{"formula": "Sc₃SiS₂", "sg": "No. 71", "xc": "SevenNet-0 (machine-learned potential)", "V/N [Å^3/atom]": 18.8}
{"formula": "SnMg₂SrGe", "sg": "No. 107", "case": "3:3 superlattice", "xc": "PBEsol", "formation energy [eV atom⁻¹]": -0.47}
{"formula": "FeKO₃", "sg": "No. 221", "xc": "vdW-DF-C09", "density of states N(E) averaged over approximately E_F ± 0.4 eV [states/eV per atom]": 0.476, "spin polarization near the Fermi level [%]": -27.51, "largest single-site spin moment (m_max) [μB]": 2.555}
{"formula": "zincblende CoN", "xc": "LDA", "remark": "doubtful: it includes the strain energy of another functional's geometry", "formation energy [eV atom⁻¹]": -0.43}
{"formula": "MgCd₃S₄", "sg": "No. 160", "xc": "PBEsol", "computed band gap [eV]": 1.34}
{"formula": "Ni₂CoFe", "sg": "No. 123", "xc": "EAM (force field)", "elastic tensor component C44 [GPa]": 109.9, "maximum zone-centre vibrational frequency of the computational cell [cm⁻¹]": 311.1, "ν (Hill average)": 0.325, "longitudinal sound velocity v_l (polycrystalline) [km/s]": 5.329, "isotropic aggregate V_S [km/s]": 2.713, "elastic Debye temperature θ_D [K]": 405.2}
{"formula": "MnMoIr6", "sg": "P-6m2", "case": "1 + 1 superlattice", "xc": "PET-OMat-S (machine-learned potential)", "compression modulus [GPa]": 274}
{"formula": "GaNiPt₂", "sg": "No. 139", "xc": "HSE06", "computed band gap [eV]": 0.00}
{"formula": "Pt₂Fe₄NbTa", "sg": "No. 123", "case": "1:1 superlattice", "xc": "r²SCAN", "net magnetic moment μ [μ_B/atom]": 0.73}
{"formula": "AlLaTe₂", "sg": "No. 6", "xc": "r2SCAN+D3(BJ)", "remark": "doubtful: it includes the strain energy of another functional's geometry", "formation energy [eV atom⁻¹]": -1.23}
{"formula": "Sc4Mn2Fe2Si3Ge", "sg": "Pm", "case": "2 + 2 superlattice", "xc": "HSEsol", "computed band gap [eV]": 0.00}
{"formula": "AuCoCaSiGe", "sg": "No. 44", "case": "1:1 superlattice", "xc": "PBEsol", "net magnetic moment μ [μ_B/atom]": 0.22}
{"formula": "Pt2CoNi2Al3", "sg": "R3m", "xc": "r²SCAN", "net magnetic moment μ [μ_B/atom]": 0.23}
{"formula": "Hf₃Te₂Se", "sg": "No. 155", "xc": "PBEsol", "formation energy [eV atom⁻¹]": -0.88}
{"formula": "InSb₂Se", "case": "2D form, parallel bilayer, Sb-on-Sb stacking", "xc": "r2SCAN+D3(BJ)", "computed band gap [eV]": 0.00}
{"formula": "WVS4", "sg": "Cmm2", "xc": "r2SCAN+D3(BJ)", "density of states N(E) averaged over approximately E_F ± 0.4 eV [states/eV per atom]": 0.433}
{"formula": "SnPd₅", "sg": "No. 65", "xc": "PBEsol", "V/N [Å^3/atom]": 15.3}
{"formula": "LaFeAl3", "sg": "Pm-3m", "xc": "N12", "V/N [Å^3/atom]": 18.6}
{"formula": "B2 FeCo", "xc": "OFR2", "V/N [Å^3/atom]": 11.0, "experiment": "volume = 11.66 Å³/atom (diffraction)"}
{"formula": "Pt₂NdSi₂", "sg": "No. 139", "xc": "PBEsol", "net magnetic moment μ [μ_B/atom]": 0.68}
{"formula": "Rh₂Ca₂SiGeN₂", "sg": "No. 11", "case": "2:2 superlattice", "xc": "PET-OMat-S (machine-learned potential)", "formation energy [eV atom⁻¹]": -0.91}
{"formula": "Au2Ti", "sg": "Cmcm", "xc": "r²SCAN", "density of states N(E) averaged over approximately E_F ± 0.4 eV [states/eV per atom]": 0.654, "spin polarization near the Fermi level [%]": 13.13, "largest single-site spin moment (m_max) [μB]": 0.744}
{"formula": "Al₂MgSe₄", "sg": "No. 82", "xc": "HSE06", "lattice constant a [Å]": 5.773, "length of lattice vector c [Å]": 10.73, "calculated density [g/cc]": 3.660, "mean nearest-neighbour distance [Å]": 2.422, "avg. distance from Se to its 3 NNs [Å]": 2.459}
{"formula": "Ag2AsPSe2", "sg": "Pmn21", "case": "2 + 2 superlattice", "xc": "TASK", "remark": "doubtful: the average over energy may be far from the value at the Fermi level itself, and can even change the other way", "density of states N(E) averaged over approximately E_F ± 0.4 eV [states/eV per atom]": 0.111}